{"formula": "tetragonal ZnNb2Zr2", "sg": "I4/mmm", "xc": "BLYP", "density of states within about 0.2 eV of the Fermi level [states/eV per atom]": 1.124}
{"formula": "Hf2TiS5Se", "sg": "Cm", "xc": "HSE06+D3(BJ)", "bulk modulus [GPa]": 47}
{"formula": "Fe3Si", "sg": "Fm-3m", "case": "-2.4% uniaxial strain along [001]", "xc": "DFT-r2SCAN", "net moment [μB per atom]": 1.66, "observed": "unstrained Fe3Si (DO3, Fm-3m): saturation moment per atom 1.2 μB (extrapolated to 0 K)"}
{"formula": "cubic Cu3SbS4", "sg": "P-43m", "xc": "DFT-PBEsol", "density of states within about 0.2 eV of the Fermi level [states/eV per atom]": 0.283, "shear modulus (Hill average) [GPa]": 24.77, "Young's modulus (Hill average) [GPa]": 67.50, "elastic constant C11 [GPa]": 103.9, "elastic constant C12 [GPa]": 71.06, "elastic constant C44 [GPa]": 32.65}
{"formula": "tetragonal Cu2BaO2", "sg": "I41/amd", "xc": "DFT (LDA)", "volume [Å³ per atom]": 15.5, "observed": "volume 16.48 Å³/atom (diffraction)"}
{"formula": "Mo3SSe4Te", "sg": "Cm", "case": "-3.6% biaxial strain in the (100) plane, other dimensions held", "xc": "optB86b-vdW", "computed band gap [eV]": 0.78}
{"formula": "CuIn3N2S2", "sg": "P-4m2", "xc": "DFT-r2SCAN", "remark": "without LO-TO splitting", "top optical phonon [cm⁻¹]": 514}
{"formula": "MgRuGa", "sg": "Pmmm", "case": "+2.4% biaxial strain in the (100) plane", "xc": "DFT-HSE06", "computed band gap [eV]": 0.00}
{"formula": "rhombohedral ZnCs4Sb2", "sg": "R-3m", "xc": "DFT-r2SCAN", "remark": "without LO-TO splitting", "top optical phonon [cm⁻¹]": 281}
{"formula": "orthorhombic Ag5Ni", "sg": "Cmmm", "xc": "EAM (force field)", "bulk modulus [GPa]": 114}
{"formula": "monoclinic Ca3SrGe2O8", "sg": "Pm", "xc": "rigid-ion Morse (force field)", "lowest optical phonon at the zone centre (negative if imaginary) [cm⁻¹]": 29.49}
{"formula": "hexagonal ZrGe", "sg": "P63/mmc", "xc": "DFT-HSE06", "remark": "doubtful: it includes the strain energy of another functional's geometry", "energy of formation [eV per atom]": -0.86}